SiS2-type BeCl2: calculated and measured properties

Volume
- calculated, vdW-DF-cx: 23.1 Å³/atom
- calculated, DFT-LDA: 20.12 Å³/atom
- calculated, HSEsol: 25.67 Å³/atom
- calculated, MACE-MPA-0+D3(BJ) (machine-learned potential): 22.59 Å³/atom
- calculated, r²SCAN0: 23.73 Å³/atom
- calculated, HSE: 29.18 Å³/atom
- calculated, SCAN: 22.86 Å³/atom
- calculated, r²SCAN: 23.71 Å³/atom
- calculated, vdW-DF2: 23.04 Å³/atom
- calculated, GGA-PBEsol: 25.89 Å³/atom
- calculated, PET-OMat-S+D3(BJ) (machine-learned potential): 21.88 Å³/atom
- calculated, r²SCAN+D3: 21.86 Å³/atom
- calculated, PBE0: 29.19 Å³/atom
- calculated, optB86b-vdW: 21.76 Å³/atom
- lab: 22.58 Å³/atom (diffraction)

Formation energy
- calculated, rev-vdW-DF2: -1.582 eV/atom
- calculated, vdW-DF3-opt2: -1.602 eV/atom
- calculated, GGA-PBEsol: -1.483 eV/atom
- calculated, GGA-PBE: -1.476 eV/atom
- calculated, HSE: -1.56 eV/atom
- calculated, rVV10: -1.587 eV/atom
- calculated, PET-MAD (a learned potential that was trained on r²SCAN), at its own relaxed structure and not DFT's: -1.647 eV/atom
- calculated, HSE06+D3: -1.586 eV/atom
- calculated, BEEF-vdW: -1.547 eV/atom
- calculated, PBE0: -1.558 eV/atom
- calculated, DFT-LDA: -1.605 eV/atom
- calculated, LAK: -1.674 eV/atom
- calculated, PET-OMATPES (a learned potential that was trained on r²SCAN), at its own relaxed structure and not DFT's: -1.646 eV/atom
- calculated, optB88-vdW: -1.669 eV/atom
- lab: -494 kJ/mol, or -1.71 eV/atom (formation enthalpy, SiS2 type)
- lab: -490 kJ/mol, or -1.693 eV/atom (formation enthalpy, powder, 298 K, reaction calorimetry)
- lab: -489.9 kJ/mol, or -1.692 eV/atom (formation enthalpy, α', 298 K)

Density
- calculated, r²SCAN0: 1.86 g/cm³
- calculated, r²SCAN+D3(BJ): 2.049 g/cm³
- calculated, optB86b-vdW: 2.03 g/cm³
- calculated, HSE06+D3: 2.04 g/cm³
- calculated, PBE+D3(BJ): 2.002 g/cm³
- calculated, r²SCAN: 1.87 g/cm³
- calculated, r²SCAN+D3: 2.02 g/cm³
- calculated, r²SCAN+rVV10: 2.04 g/cm³
- lab: 1.9 g/cm³ (orthorhombic)
- lab: 1.899 g/cm³ (orthorhombic, 298 K)
- lab: 1.89 g/cm³ (α' (metastable, orthorhombic body-centred, SiS2 type), X-ray)